Simulation summary

| compound | space group | case | functional | remark | result | expt. |
|---|---|---|---|---|---|---|
| tetragonal sodium technetate(VII) (NaTcO4) | I41/a | at 3 GPa | r²SCAN | - | volume 12.7 Å³/atom | - |
| lead monoxide (PbO) | - | two-dimensional crystal, +1.5% biaxial strain in its plane | r²SCAN+rVV10+SOC | - | ionization energy 4.99 eV | - |
| hexagonal C2 Ni13 Y3 | P6/mmm | - | GGA-PBE | - | energy of formation -0.29 eV/atom | - |
| orthorhombic Co3 Rh3 W2 | Amm2 | - | GGA-PBEsol | - | net moment 0.19 μB/atom | - |
| orthorhombic Al4 Mn1 Ni1 Rh2 | Cmmm | - | RPBE | - | net moment 0.13 μB/atom | - |
| monoclinic Al1 N7 Sc3 Y3 | Cm | - | r²SCAN+rVV10 | - | computed smallest direct gap 1.303 eV | - |
| SnZnO2 | P4mm | at 1.5 GPa | r²SCAN+rVV10 | - | lattice constant a 3.803 Å; lattice constant c 4.356 Å; density 5.695 g/cm³; mean distance to the nearest neighbour 2.040 Å; shortest distance from O to its first shell of neighbours 1.991 Å; longest distance from O to its first shell of neighbours 2.189 Å | - |
| fluorite-type PtSn2 | - | - | WC | - | density of states within about 0.2 eV of the Fermi level 0.357 states/eV per atom; mean Fermi velocity 8.769 10⁵ m/s | - |
| Zn2SnGeN4 | Pc | +0.75% uniaxial strain along [001] | GGA-PBE | - | longest distance from N to its first shell of neighbours 2.129 Å; mean transverse strain -0.193 % | - |
| orthorhombic Nb1 O10 Sb1 Ta2 | Amm2 | - | r²SCAN+D3(BJ) | doubtful: it includes the strain energy of another functional's geometry | energy of formation -2.49 eV/atom | - |
| tetragonal Al1 Cu2 I1 N2 | I-4m2 | - | GGA-PBE | - | lattice constant a 3.816 Å; density 6.169 g/cm³; mean distance to the nearest neighbour 2.159 Å | - |
| Cd1 Cl6 Ge1 | - | two-dimensional crystal | HSE06+D3(BJ) | - | electron affinity 4.85 eV | - |
| HfZrMo2N4 | Pmm2 | -2% biaxial strain in the (001) plane | GGA-PBEsol | - | density of states within about 0.2 eV of the Fermi level 0.304 states/eV per atom; energy relative to the unstrained cell 17.79 meV/atom; mean in-plane stress, positive in tension -13.61 GPa | - |
| orthorhombic ordered W0.75Mo0.25Ge0.25Si1.75 | Imm2 | - | GGA-PBE | doubtful: it includes the strain energy of another functional's geometry | energy of formation -0.33 eV/atom | - |
| rhombohedral ordered ZnZr0.5Ti0.5O3 | R3 | on the lattice of Ni2ZrTiO6 | GGA-PBE | - | mean distance to the nearest neighbour 1.964 Å; mean distance from the Zn site to its 6 nearest neighbours 2.136 Å | - |
| cubic Ca1 Ho1 Pd2 | Fm-3m | - | GGA-PBEsol | not the ground state | computed band gap 0.00 eV | - |
| In3GaSe3S | P3m1 | at 2 GPa | r²SCAN+D3(BJ) | - | lattice constant a 3.861 Å; lattice constant c 16.11 Å; density 5.457 g/cm³; mean distance to the nearest neighbour 2.547 Å; shortest distance from Ga to its first shell of neighbours 2.485 Å; longest distance from Ga to its first shell of neighbours 2.588 Å | - |
| hexagonal Mo1 S1 Se1 | P63mc | +0.8% biaxial strain in the (0001) plane | PBE+D3(BJ) | - | volume 18.6 Å³/atom | - |
| hexagonal C1 In1 Zr2 | P63/mmc | on the lattice of Ti2InC | WC | - | computed band gap 0.00 eV | - |
| Co2P | Pnma | -2.25% uniaxial strain along [001] | GGA-PBEsol | - | longest distance from P to its first shell of neighbours 2.499 Å; mean transverse strain 0.909 % | - |
| tetragonal Ba1 O9 Pb2 Sn3 | P4/mmm | - | GGA-PBEsol | - | volume 13.7 Å³/atom | - |
| trigonal ordered Ga0.875Al0.125N | P3m1 | -2% biaxial strain in the (0001) plane | GGA-PBEsol | - | energy relative to the unstrained cell 12.91 meV/atom; mean in-plane stress, positive in tension -9.318 GPa | - |
| hexagonal N8 Si3 Zr3 | P-6 | - | GGA-PBE | - | energy of formation -1.09 eV/atom | - |
| orthorhombic La1 Nb1 O6 Pb2 | Pmm2 | - | MACE-MPA-0 (machine-learned potential) | - | volume 18.2 Å³/atom | - |
| rhombohedral O6 Pd1 Sr3 V1 | R-3c | - | PBE+U | - | energy of formation -2.43 eV/atom | - |
| wurtzite InN | P63mc | - | GGA-PBE | - | volume 16.5 Å³/atom | volume = 15.39 Å³/atom (diffraction) |
| trigonal Ag1 Cu1 Ir1 Ru1 | P3m1 | - | MACE-MPA-0 (machine-learned potential) | - | lowest optical phonon at the zone centre (negative if imaginary) 49.41 cm⁻¹ | - |
| LaAuCdCu | F-43m | - | SevenNet-l3i5 (machine-learned potential) | - | volume 22.2 Å³/atom | - |
| rhombohedral ordered Mg0.4Zn0.6S0.8Se0.2 | R3m | +3% uniaxial strain along [11-20] | GGA-PBE | - | lattice constant a 3.949 Å; lattice constant c 48.40 Å; density 3.375 g/cm³; mean distance to the nearest neighbour 2.401 Å; shortest distance from S to its first shell of neighbours 2.358 Å; longest distance from S to its first shell of neighbours 2.471 Å | - |
| alpha-caesium lead iodide | - | - | PET-OMAD-S+D3(BJ) (machine-learned potential) | - | volume 46.4 Å³/atom | CsPbI3 (Pnma): volume = 47.46 Å³/atom (295 K, diffraction) |
| K8SeO3 | Pm-3m | - | GGA-PBE | doubtful | hole mass (harmonic mean over directions) 4.375 m_e | - |
| trigonal zirconium(IV) selenide (ZrSe2) | P-3m1 | - | PET-OMAD-S+D3(BJ) (machine-learned potential) | - | shear modulus (Hill average) 32.20 GPa; Young's modulus (Hill average) 77.65 GPa; elastic constant C11 103.2 GPa; elastic constant C12 21.49 GPa; elastic constant C13 18.29 GPa; elastic constant C33 77.50 GPa | - |